With WC, we obtain for Pt3CuAl2 (P3m1) (+3.6% equibiaxial strain in (0001), other strain components zero) a density of states within about 0.2 eV of the Fermi energy of 0.522 states/eV per atom, a strain energy per atom of 38.84 meV per atom and an average of the two in-plane principal stresses (tension taken as positive) of 10.71 GPa. Calculations on KTlH2Cl4 (I422) with B3LYP yield a calculated band gap of 5.53 eV. Calculations on Cs2SrZnI2Br4 (I4/mmm) with DFT-PBEsol yield a m_h* (harmonic average over directions) of 1.056 mₑ. Calculations on RhPdZnAl (P4mm) with MACE-MPA-0 (machine-learned potential) (remark: without LO-TO splitting) yield a highest optical phonon frequency at Γ of 294 cm⁻¹. Calculations on niobium-tin (Pm-3n) (fixed Mo3Sn cell) with HSE12 yield a calculated band gap of 0.00 eV. Experimentally, unstrained Nb3Sn (A15, Pm-3n) has a band gap of 0 eV (a metal, no gap). With PBEsol+DMFT, we obtain for La4Pd2Zn2BC (I4/mmm) a maximum dynamically screened moment of a d shell in the paramagnetic state of 0.000 μB, a largest instantaneous d-shell magnetic moment of 0.847 μB and a quasiparticle mass enhancement factor m*/m_b of 1.005. Calculations on Na3In2GaO6 (P-31m) with DD-PBE0 yield a calculated minimum vertical band gap of 4.928 eV. Calculations on ordered Cd0.5Zn0.5S0.625Se0.375 (R3m) with HISS yield a calculated minimum vertical band gap of 2.102 eV. With DFT-PBEsol, we obtain for TaRu3AlZn (I4/mmm) a ΔH_f of -0.40 eV/atom. With AM05, we obtain for rock-salt CaO (Fm-3m) (-2% biaxial strain in the (111) plane) an atomic volume of 13.2 Å3/atom. Experimentally, unstrained CaO (Fm-3m) has a volume of 13.91 Å³/atom (diffraction). With DFT-PBEsol, we obtain for BaSrBeAs2 (Cmc21) an atomic volume of 27.8 Å3/atom. With OFR2, we obtain for LaRuBiO6 (P312) (remark: doubtful) a m_e* of 1.16 mₑ. Calculations on CaInP (P3m1) with PET-OMat-S (machine-learned potential) yield an elastic modulus C44 of 19.54 GPa, a Hill-averaged Poisson ratio of 0.248, a longitudinal sound speed in the polycrystalline material of 4.299 km/s, a speed of sound (shear waves, polycrystal) of 2.488 km/s and a Debye temperature Θ_D from the average sound velocity of 276.0 K. Calculations on CrGa2 (P6/mmm) with DFT (LDA) yield a net magnetic moment μ of 0.93 μ_B/atom. Calculations on YZrIr2Al (I-4m2) (uniaxial [001] strain of -2.4%) with vdW-DF-cx yield an atomic volume of 19.5 Å3/atom. With DFT-PBEsol, we obtain for KBa2O6At (R-3) an atomic volume of 17.1 Å3/atom.